Within PBE, LaTaO4 (lanthanum tantalum oxide) (P2/c, no. 13) is found to have a cell volume per atom of 14.1 Å3/atom. In the lab, LaTaO4 (Cmc21) shows a volume of 13.72 Å³/atom (diffraction).
GeScSbTe4 (I-4m2) (-0.75% uniaxial strain along [001]) was studied in MACE-MPA-0 (machine-learned potential), where its cell volume per atom equals 30.9 Å3/atom.
Fe3Rh4In (Pmmm) was studied in MACE-MPA-0 (machine-learned potential), where its cell volume per atom equals 14.6 Å3/atom.
Within PET-OMAD-S (machine-learned potential), Na4IrO4 (sodium iridium oxide) (I4/m, no. 87) (at 5 gigapascals) is found to have a cell volume per atom of 12.2 Å3/atom.
Cu3Mg2CdAs4 (P-42m) was studied in PBEsol, where its cell volume per atom equals 19.9 Å3/atom.
BaSrV3O9 (barium strontium vanadium oxide) (Cc, no. 9) was studied in PBE+U, where its cell volume per atom equals 14.3 Å3/atom.
TaW3N4 (Amm2) (+2% biaxial strain in the (001) plane) was studied in r2SCAN, where its cell volume per atom equals 10.6 Å3/atom.
Within GFN1-xTB (tight binding), Co3NiSi4 (cobalt nickel silicide) (R3, no. 146) (at 6 gigapascals) is found to have a cell volume per atom of 11.3 Å3/atom.
ordered In0.75Ga0.25Sb0.25As0.75 (Pmm2, no. 25) was studied in TPSS, where its cell volume per atom equals 29.3 Å3/atom.
Within MACE-MPA-0 (machine-learned potential), PdTe2 (P-3m1) (at 6 GPa) is found to have a cell volume per atom of 23.2 Å3/atom. In the lab, PdTe2 (P-3m1) at ambient pressure shows a volume of 23.90 Å³/atom (113 K, diffraction).
Within PET-MAD-S 1.6 (machine-learned potential), Sc3In2N5 (R-3m) is found to have a cell volume per atom of 11.8 Å3/atom.
Within PET-OMAD-S (machine-learned potential), Ba2LaTaO6 (R-3) is found to have a cell volume per atom of 16.1 Å3/atom.
Within rSCAN, zinc-blende SnC (F-43m, no. 216) is found to have a cell volume per atom of 16.1 Å3/atom.
Within rev-vdW-DF2, gamma-GeTe (Pnma) is found to have a cell volume per atom of 27.1 Å3/atom. Measurements on GeTe (Fm-3m) find a volume of 27.16 Å³/atom (diffraction).
cubic SrSnO3 was studied in PET-MAD-S 1.6 (machine-learned potential), where its cell volume per atom equals 13.4 Å3/atom. As measured, SrSnO3 (Pnma) has a volume of 13.07 Å³/atom (diffraction).
ordered Zr0.5Ti0.5O2 (P-4m2, no. 115) (at 5 gigapascals) was studied in PBEsol, where its cell volume per atom equals 10.1 Å3/atom.
Fe3Ni2 (P4/mmm) (+0.75% biaxial strain in the (100) plane) was studied in PET-OMat-S (machine-learned potential), where its cell volume per atom equals 11.4 Å3/atom.
TmFe2In (Fm-3m) was studied in PBE+U, where its cell volume per atom equals 17.4 Å3/atom.
MgCdZnO3 (magnesium cadmium zinc oxide) (P3m1, no. 156) ((0001) biaxial strain, ε = +1%) was studied in MACE-MPA-0 (machine-learned potential), where its cell volume per atom equals 13.9 Å3/atom.
Within PBE, AsTaTe4 (Cmmm, no. 65) is found to have a cell volume per atom of 31.2 Å3/atom.
Pr2Ni3Ga7Si2 (praseodymium nickel gallium silicide) (Cmcm, no. 63) was studied in PBE, where its cell volume per atom equals 16.8 Å3/atom.
Pt (Fm-3m) (at 8 GPa) was studied in r2SCAN, where its cell volume per atom equals 14.9 Å3/atom. In the lab, Pt (Fm-3m) at ambient pressure shows a volume of 15.09 Å³/atom (diffraction).
the Ti-Mo-Al compound TiMoAl6 (P4/mmm, no. 123) (+1% axial strain in the [001] direction) was studied in PBE, where its cell volume per atom equals 15.5 Å3/atom.
Within MACE-MPA-0 (machine-learned potential), Bi2MnFeO6 (bismuth manganese iron oxide) (R3, no. 146) is found to have a cell volume per atom of 13.0 Å3/atom.